First-principles data

trigonal Zn2SSe in P3m1, #156, +0.75% uniaxial strain along [11-20] | Stillinger-Weber (force field) | mean atomic volume: 21.5 Å^3/atom
trigonal Pb2CaI6 in P3m1, #156 | rev-vdW-DF2 | enthalpy of formation: -1.27 eV per atom
rhombohedral Ge3Si in R3m, #160 | hybrid DFT (HSE06) | calculated Eg: 1.03 eV
tetragonal VCd2Ge in P4/mmm, #123 | DFT (r2SCAN) | magnetization M: 0.65 μB/atom
bixbyite In2O3 in Ia-3, #206 | hybrid DFT (HSE06) | calculated Eg: 2.60 eV [measured: band gap = 2.8 eV (indirect)]
trigonal PdCo in P-3m1, #164, -2% biaxial strain in the (0001) plane | DFT-PBE (remark: not the ground state) | magnetization M: 0.00 μB/atom [measured: unstrained PdCo (alloy, Fm-3m): saturation moment per atom = 1.165 μB (magnetic induction)]
cubic BaZrO3 in Pm-3m | PET-OMAD-S (machine-learned potential) | bulk modulus B: 153 GPa
trigonal Ga3PAs2 in P3m1, #156, -0.75% biaxial strain in the (0001) plane | GFN1-xTB (tight binding) | energy difference ΔE with respect to the unstrained lattice: 1.078 meV atom⁻¹ | average in-plane normal stress (+ tensile, − compressive): -1.010 GPa
orthorhombic Ba2SiO4 in Pnma, #62 | rigid-ion Morse (force field) | mean atomic volume: 16.5 Å^3/atom [measured: volume = 15.84 Å³/atom (diffraction)]
trigonal Mg4SSe2Te in P3m1, #156 | DFT-PBE | elastic stiffness coefficient c13: 30.88 GPa | elastic stiffness coefficient c33: 66.36 GPa | elastic stiffness coefficient c44: 13.46 GPa | isotropic Poisson ratio (VRH): 0.344 | vL (polycrystal): 4.515 km s⁻¹ | polycrystalline transverse sound velocity: 2.201 km s⁻¹
monoclinic NaAgSc2S4 in C2/m, #12, at 1 GPa | DFT-PBEsol | mean atomic volume: 18.7 Å^3/atom
orthorhombic In3GaP3As in Pmm2, #25, -2.4% biaxial strain in the (001) plane | DFT-PBEsol | longest In bond length in the first coordination shell: 2.583 angstrom | lattice strain perpendicular to the (001) planes: 2.510 %